Calculated properties

Task: estimate the B3LYP result for cubic AlSb (after r2SCAN+rVV10 structural relaxation).
Answer: calculated least direct gap 2.58 eV
As measured, AlSb (F-43m) has a smallest direct gap of 2.22 eV.

Task: estimate the optB88-vdW result for PbF2 (lead fluoride) (space group Fm-3m).
Answer: volume 17.6 Å³/atom
In the lab, it shows a volume of 17.38 Å³/atom (diffraction).

Q: What does r2SCAN+rVV10, corrected for spin-orbit coupling give for L12 LuPt3 (space group Pm-3m)?
A: The formation energy is -1.09 eV/atom.

Task: estimate the MS2 result for CaCu5-type LaNi5 (space group P6/mmm).
Answer: spin moment of Ni 0.52 μB

Task: estimate the vdW-DF3-opt2 result for Ba2GdInTe5 (barium gadolinium indium telluride) (space group Cmc21).
Answer: lattice constant a 4.557 Å, lattice constant b 20.147 Å and lattice constant c 14.069 Å
Measurements on it find a = 4.501, b = 20.064, c = 14.078 Å (153 K, diffraction, on the paper's own axes).

Task: estimate the PBE result for Pb4(BO3)2(SO4) (space group P21/c).
Answer: volume 15.6 Å³/atom
Experiment gives it a volume of 14.55 Å³/atom (294 K, diffraction).

Task: estimate the an optimally tuned hybrid with spin-orbit coupling result for BaZnOS (space group Cmcm) (on the r2SCAN structure).
Answer: calculated band gap 4.13 eV
In experiments on BaZnOS (Cmcm), the band gap is 3.9 eV (powder, diffuse reflectance).

Task: estimate the G0W0@r2SCAN, plus r2SCAN's shift by spin-orbit coupling result for BaSnS2 (barium tin sulfide) (space group P21/c) (after r2SCAN+rVV10 structural relaxation).
Answer: calculated band gap 2.78 eV
In experiments on it, the band gap is 2.4 eV (monoclinic).

Task: estimate the LDA result for cubic antiperovskite MgNi3C.
Answer: longitudinal speed of sound 6.60 km/s, transverse speed of sound 3.07 km/s and Debye temperature 455 K
Measurements on MgNi3C (Pm-3m) find a Debye temperature of 280 K (polycrystal, calorimetric, relaxation calorimetry).

Task: estimate the PBEsol, harmonic, on the crystal relaxed again in that result for wurtzite GaN (space group P63mc).
Answer: highest phonon at Γ with LO-TO splitting 717 cm⁻¹
Experimentally, GaN (P63mc) has a zone-centre LO phonon of 743 cm⁻¹ (wurtzite, E1).

Task: estimate the rev-vdW-DF2 result for Os2Si3 (osmium silicide) (space group Pbcn).
Answer: formation energy -0.41 eV/atom
As measured, it has a formation enthalpy of -49.5 kcal/mol (298 K).

Task: estimate the HSEsol result for c-ZrO2.
Answer: formation energy -3.66 eV/atom
In the lab, ZrO2 (phase not stated) shows a formation enthalpy of -1097 kJ/mol (298 K).